DFT-PBE run on ordered Mg₀.₅Zn₀.₅O(112̄0) surface (space group P3m1, No. 156), d_slab = 4.9 Å finished: theoretical Eg (direct) = 2.045 eV; vs expt.: Mg0.5Zn0.5O (alloy, P63mc): band gap = 4.5 eV (film)
rev-vdW-DF2 run on InScS3 (space group P63/mmc), (10-10) surface, 10.8 Å film finished: electron affinity χ = 5.1 eV
HSE06@PBE run on rhombohedral GeTe(112̄0) surface, d_slab = 8.3 Å finished: theoretical VBM–CBM gap = 0.9 eV; vs expt.: bulk GeTe (distorted rock salt, R3m): band gap = 0.6 eV
DFT-PBE run on CrN₃TiZr (space group Imm2, No. 44) finished: cell parameter a = 3.075 Å, cell parameter along the b axis = 4.396 Å, length of lattice vector c = 9.156 Å, density = 6.256 g cm⁻³, mean nearest-neighbour distance = 2.111 Å, closest atom–atom distance = 2.071 Å
DFT (LDA) run on ordered W₀.₇₅Mo₀.₂₅SSe (space group Pmm2, No. 25), neutral point defect W_S (next to 1 Mo and 2 W), supercell size: 24 atoms, reference: pure elements (remark: doubtful: it includes the strain energy of another functional's geometry) finished: formation energy E_f = 6.8 eV
r2SCAN+D3(BJ) run on Hf2S2SeTe (space group P3m1), Sc substituting for Hf (3-fold site), 12.5% Sc finished: cell parameter a = 3.724 Å, length of lattice vector c = 12.52 Å, avg. dopant–NN distance (3 neighbors) = 2.538 Å, change in average atomic volume = -0.053 %
DFT (LDA) run on Al₂Br₈InTl (space group P1̄, No. 2), freestanding sheet, thickness of 2 layers finished: valence band maximum below the vacuum level = 6.4 eV
HSE06@PBE run on zinc-blende SiGe (space group F-43m), (110) surface, 9.8 Å film, hydrogen-capped finished: theoretical VBM–CBM gap = 1.7 eV; vs expt.: Si0.5Ge0.5 (alloy, amorphous): optical gap = 1.45 eV (film, hydrogenated a-Si,Ge:H, about 50 at.% Ge, glow discharge, Tauc plot)
RPBE run on NbO₄Ti(010) surface (space group Cmmm, No. 65), d_slab = 13.5 Å finished: electron work function = 4.1 eV
SevenNet-0 (machine-learned potential) run on TaSb2 (space group C2/m), (001) surface, 21.4 Å film finished: E_surf = 1.3 J m⁻²
vdW-DF-C09 run on MnNi2Si, (110) film, about 8 Å thick finished: electron work function = 4.6 eV
DFT-r2SCAN run on CaO₂TeTi (space group P3m1, No. 156) finished: near-Fermi-level density of states (DOS, window half-width ≈ 0.2 eV) = 0.183 states/eV per atom
HSE03 run on TiSn2S3Se3 (space group P3m1), neutral S-on-Sn antisite (site 1 of 2), 36-atom cell finished: theoretical largest Eg near the Fermi energy = 0.783 eV, theoretical E_gap (HOMO-LUMO) = 0.783 eV
DFT-r2SCAN run on AlAs, thin film exposing the (110) face, film thickness ~14 Å finished: theoretical Eg (direct) = 1.693 eV
DFT-r2SCAN run on C₃Ta₂Zr(001) surface (space group Immm, No. 71), d_slab = 9.6 Å (remark: doubtful: it includes the strain energy of another functional's geometry) finished: E_surf = 3.9 J m⁻²
DFT-r2SCAN run on Li2MgAg4Zn (space group R-3m) finished: near-Fermi-level density of states (DOS, window half-width ≈ 0.4 eV) = 0.283 states/eV per atom
DFT-PBEsol run on Ag₂InSn (space group P4/mmm, No. 123), point defect Al_Sn, Al doping level: 25% finished: near-Fermi-level density of states (DOS, window half-width ≈ 0.4 eV) = 0.348 states/eV per atom
DFT-r2SCAN run on C₆MoSi₂Ti₃(100) surface (space group C2, No. 5), d_slab = 4.8 Å finished: near-Fermi-level density of states (DOS, window half-width ≈ 0.2 eV) = 0.269 states/eV per atom
DFT-r2SCAN run on Cr3Si-type Nb₃Pt (remark: doubtful) finished: near-Fermi-level density of states (DOS, window half-width ≈ 0.4 eV) = 0.973 states/eV per atom
PET-OMat-S (machine-learned potential) run on C₂InV (space group R3m, No. 160) finished: bulk modulus B = 133 GPa
PBEsol+D3(BJ) run on B1 AgCl, point defect Au_Ag, site fraction 1/16 finished: theoretical largest Eg near the Fermi energy = 0.569 eV, theoretical E_gap (HOMO-LUMO) = 0.569 eV; vs expt.: undoped AgCl (Fm-3m): band gap = 3.2 eV (indirect)
DFT-PBE run on Al₈CuPt₃ (space group Cmmm, No. 65), point defect Ga_Al (next to 4 Pt), site fraction 1/16 finished: near-Fermi-level density of states (DOS, window half-width ≈ 0.4 eV) = 0.367 states/eV per atom
DFT-PBEsol run on C₂HfTa(110) surface (space group P4/mmm, No. 123), d_slab = 4.5 Å finished: mean nearest-neighbour distance = 2.191 Å, distance between the top and bottom atomic planes of the slab = 2.291 Å, closest atom–atom distance = 2.131 Å
PET-MAD-S 1.6 (machine-learned potential) run on Cu₃Se₂ (space group Cm, No. 8), neutral point defect V_Se, 30-atom cell, Cu-rich growth conditions finished: formation energy E_f = 1.7 eV